First-principles data

At the PBEsol level, magnesium zinc oxide (MgZn2O3) in #119 ((001) plane strained biaxially by -1.2%) shows a theoretical smallest direct gap of 1.368 eV. When MgZn2O3 (alloy, P63mc) is measured, the band gap is 3.99 eV (film, optical transmission).
According to PBE, zinc-blende InP in F-43m has a theoretical smallest direct gap of 0.435 eV. Experiment gives InP (F-43m) a band gap of 1.35 eV (300 K).